HSE06 run on Zn2SnS4 in I-42m, no. 121 finished: volume = 23.0 Å³ per atom
PET-MAD-S 1.6 (machine-learned potential) run on K2WO4 (potassium tungstate) in Fd-3m, no. 227 (remark: without LO-TO splitting) finished: top optical phonon = 915 cm⁻¹ [measured: K2WO4 (C2/m): highest zone-centre phonon = 927 cm⁻¹ (powder, Raman spectroscopy)]
WC run on NaGaO2 (sodium gallate) in I-42d, no. 122 finished: calculated smallest direct gap = 2.691 eV
HISS run on CeSnO4 in P4/mmm, no. 123, biaxial ε∥ = -4.5%, (001) plane finished: volume = 11.1 Å³ per atom
HSE06 run on FrRbAg2Te2 in P-3m1, no. 164, +2.25% shear deformation between [11-20] and [1-100] finished: calculated band gap = 1.15 eV
r2SCAN run on FePd2Cu in P4/mmm, no. 123, +1.5% axial strain in the [001] direction finished: lowest optical phonon at the zone centre (negative if imaginary) = 101.1 cm⁻¹
PET-MAD-S 1.6 (machine-learned potential) run on Sc4NbTe4 in C2/m, no. 12 finished: bulk modulus = 53 GPa
r2SCAN run on Sn4S7Se in R3m, at 4.5 GPa (remark: without LO-TO splitting) finished: top optical phonon = 336 cm⁻¹
r2SCAN run on CuAlBr4 (copper(I) tetrabromoaluminate) in I-4, no. 82 finished: bulk modulus = 11 GPa
PBEsol run on CaMg2P2O8 in P-3 finished: volume = 13.4 Å³ per atom
r2SCAN run on CsPbBr3 in Cmcm, +1.2% biaxial strain in the (010) plane finished: lowest optical phonon at the zone centre (negative if imaginary) = 24.05 cm⁻¹, mean electronic relative permittivity = 3.801, long-wavelength refractive index (mean over directions) = 1.950
optB86b-vdW run on Sc6CoNi3Zn2 in I4mm, no. 107, under biaxial strain of +1.6% in the (001) plane, other dimensions fixed finished: density of states within about 0.4 eV of the Fermi level = 0.737 states/eV per atom
MACE-MPA-0 (machine-learned potential) run on Ti4Se5 in I4/m, no. 87 finished: lowest optical phonon at the zone centre (negative if imaginary) = 43.92 cm⁻¹
N12 run on ZrSnO4 in P212121 (remark: doubtful: it includes the strain energy of another functional's geometry) finished: energy of formation = -2.48 eV per atom
PBEsol run on LaGa2Al4 in Cmmm, no. 65 finished: lowest optical phonon at the zone centre (negative if imaginary) = 94.55 cm⁻¹
r2SCAN+rVV10 run on Ti6SeO5 in P-62m, no. 189, biaxial ε∥ = +1%, (10-10) plane finished: energy relative to the unstrained cell = 2.968 meV/atom, mean in-plane stress, positive in tension = 4.388 GPa
HSE12s run on TiNb2N in P4/nmm, no. 129, lattice fixed to that of HfNb2N finished: density of states within about 0.2 eV of the Fermi level = 0.525 states/eV per atom
vdW-DF3-opt1 run on Rb2YGaBr6 in R-3 finished: volume = 34.9 Å³ per atom
PBEsol run on ScPtZn in I4mm, no. 107 finished: lowest optical phonon at the zone centre (negative if imaginary) = 119.2 cm⁻¹
HSE12+SOC run on BaSrAgZn in R3m, no. 160 finished: volume = 39.4 Å³ per atom
r2SCAN+rVV10 run on GaAsO4 (gallium arsenate) in C222_1, no. 20, lattice fixed to that of GaPO4 finished: calculated band gap = 4.03 eV
BLYP run on InGaSbAs in P4/nmm, no. 129 (remark: doubtful) finished: density of states within about 0.2 eV of the Fermi level = 0.354 states/eV per atom
PBEsol+DMFT run on Sc3Co6Cd2In in C2/m, no. 12 finished: largest lasting moment of a d shell in the paramagnet = 0.330 μB, largest instantaneous moment of a d shell = 1.425 μB, mass enhancement of the quasiparticles = 1.606
MS0 run on In2TaAlB8 in P6/mmm finished: density of states within about 0.4 eV of the Fermi level = 0.260 states/eV per atom
r2SCAN run on Ga7AlP8 in R3m finished: lowest optical phonon at the zone centre (negative if imaginary) = 42.20 cm⁻¹, mean lattice thermal conductivity at 300 K = 61.10 W/(m K), lattice thermal conductivity across the c axis at 300 K = 69.15 W/(m K), lattice thermal conductivity along the c axis at 300 K = 45.01 W/(m K), mean lattice thermal conductivity at 300 K with a single isotope of each element = 64.64 W/(m K)
MACE-MPA-0 (machine-learned potential) run on MgAl2SnO6 in R3, +1% biaxial strain in the (0001) plane finished: energy relative to the unstrained cell = 2.619 meV/atom, mean in-plane stress, positive in tension = 4.122 GPa
MACE-MPA-0 (machine-learned potential) run on PtAu in P6_3/mmc, no. 194 finished: energy of formation = 0.04 eV per atom
r2SCAN+D3(BJ) run on In3GaSe2S2 in R3m, no. 160, +3% [11-20] uniaxial strain, lateral dimensions fixed finished: calculated smallest direct gap = 0.869 eV
r2SCAN run on BaTaRuAs2 in I-4m2, no. 119 finished: resistivity at 300 K = 88.3 μΩ cm
HSE06 run on Cd2Zn2SeTe3 in R3m, no. 160 finished: energy of formation = -0.61 eV per atom
r2SCAN run on Cs4HCl2Br in P2/m, no. 10 (remark: doubtful) finished: mean electron mass = 0.68 electron masses
PBEsol run on La2OCl in R-3m finished: density of states within about 0.2 eV of the Fermi level = 0.596 states/eV per atom, mean Fermi velocity = 4.865 10⁵ m/s, shear modulus (Hill average) = 42.14 GPa, Young's modulus (Hill average) = 108.7 GPa, elastic constant C11 = 138.3 GPa, elastic constant C12 = 53.62 GPa